Ga2SbP (P-4m2) | PET-MAD-S 1.6 (machine-learned potential) | cell volume per atom 24.3 Å^3/atom
ZnHg₃Cd₂Te₆ (Cm), (010)-oriented surface, slab thickness = 6.7 Å | DFT-LDA | CBM depth below vacuum 4.04 eV
ordered W₀.₇₅Mo₀.₂₅Se₂ (Pm) | PBE+D3(BJ) | formation energy per atom -0.48 eV/atom
GeSi₃C₃Sn (P3m1) | PET-MAD-S 1.6 (machine-learned potential) | bulk elastic modulus 145 GPa
CdS, (11-20) film, thickness ≈ 8 Å | HSE06@PBE | CBM depth below vacuum 4.11 eV
InP (I-4m2), Liᵢ×, +2% biaxial (001) strain, 32-atom supercell, In-rich conditions | optB88-vdW (remark: doubtful: it includes the strain energy of another functional's geometry) | defect formation enthalpy ΔHf -0.24 eV
CuRu₃ (P-6m2), (11-20)-oriented surface, slab thickness = 6.8 Å | DFT (PBE) | work function Φ 4.44 eV
zinc-blende GaAs | GW (G0W0 from PBE) | calculated bandgap energy 1.29 eV [observed: band gap 1.42 eV (zincblende, 300 K, spectroscopic ellipsometry)]
ZrZnO₃ (R3c) | MACE-MPA-0+D3(BJ) (machine-learned potential) | cell volume per atom 12.0 Å^3/atom
WSSe (R3m), sheet, 1 monolayer | DFT-LDA | calculated bandgap energy 1.84 eV [observed: WSSe (R3m): optical gap 1.84 eV (film, 1 layer, photoluminescence band centre)]
AgZn₂Sr (P4/mmm) | r2SCAN meta-GGA | density of states within about 0.2 eV of the Fermi energy 0.509 states/eV per atom | mean Fermi velocity ⟨vF⟩ 5.654 10⁵ m/s
WHfO₄ (P4/mmm), V_W×, supercell of 24 atoms | DFT (PBEsol) | mean outward NN displacement Δr around the defect 0.272 angstrom | maximum host-atom displacement 0.275 angstrom
ReMnS₄ (P-1), sheet, 2 layers thick | PBE+D3(BJ) (remark: doubtful) | CBM depth below vacuum 4.80 eV
Sb4Se3S3 (Cm) | r2SCAN+rVV10 (remark: doubtful: it includes the strain energy of another functional's geometry) | formation energy per atom -0.28 eV/atom
PdTiSi₂ (P2₁/m), (010)-oriented surface, slab thickness = 7.0 Å | DFT (PBEsol) | work function Φ 4.55 eV
CsKH2F4 (I422), neutral Cs-on-K antisite, under -1.5% of biaxial strain in the (001) plane, 32-atom cell | DFT (PBEsol) | mean outward NN displacement Δr around the defect 0.186 angstrom | maximum host-atom displacement 0.215 angstrom